First-principles data

hexagonal K2SiF6 [P63mc]
functional: r²SCAN
theoretical band gap: 8.62 eV
measured: K2SiF6 (Fm-3m): optical gap = 9.6 eV (powder, 7.3 K, exciton peak in synchrotron VUV luminescence excitation spectrum)

SnS [Pnma]
functional: vdW-DF-cx
volume: 23.7 Å³ per atom
measured: volume = 24.31 Å³/atom (diffraction)